DFT results

trigonal magnesium zinc telluride MgZnTe2 [P3m1] by PET-MAD-S 1.6 (machine-learned potential) => volume 31.1 Å³ per atom
tetragonal Li2MgHg intermetallic [P4/mmm] by MACE-MPA-0 (machine-learned potential) => volume 18.7 Å³ per atom
α-germanium telluride [R3m] by DFT (PBEsol) => volume 26.0 Å³ per atom [measured: GeTe (Fm-3m): volume 26.81 Å³/atom (diffraction)]
zinc-blende CdSe [F-43m] by PET-MAD-S 1.6 (machine-learned potential) => volume 28.9 Å³ per atom [measured: CdSe (P63mc): volume 28.05 Å³/atom (diffraction)]
orthorhombic indium gallium sulfide InGaS2 [Pmn2_1] by r2SCAN meta-GGA => volume 23.0 Å³ per atom
rhombohedral NaLiTaNbO6 [R3] by MACE-MPA-0 (machine-learned potential) => volume 12.5 Å³ per atom
rhombohedral tin germanide SnGe [R-3m] by MACE-MPA-0 (machine-learned potential) => volume 28.9 Å³ per atom
Ba2CaHfZr2O9 [Amm2] by SevenNet-l3i5 (machine-learned potential) => volume 14.9 Å³ per atom
Heusler LiAg2Sn by DFT (PBEsol) => volume 17.5 Å³ per atom [measured: volume 17.90 Å³/atom (293 K, diffraction)]
trigonal Al2NP [P3m1] by DFT (PBEsol) => volume 15.0 Å³ per atom
rhombohedral Al5P3As2 [R3m] by PET-OMat-S+D3(BJ) (machine-learned potential) => volume 21.2 Å³ per atom
tetragonal BaSrHfSnO6 [I-4] by DFT (PBE) => volume 14.4 Å³ per atom